EuHBr (P4/nmm): calculated and measured properties

Lattice constant c: calculated: DFT (PBEsol) 7.07 Å | expt.: 7.22 Å (matlockite type (PbFCl), single crystal, single-crystal X-ray diffraction); 7.215 Å (powder, Guinier X-ray diffraction)
Lattice constant a: calculated: DFT (PBEsol) 4.053 Å | expt.: 4.196 Å (matlockite type (PbFCl), single crystal, single-crystal X-ray diffraction); 4.193 Å (powder, Guinier X-ray diffraction)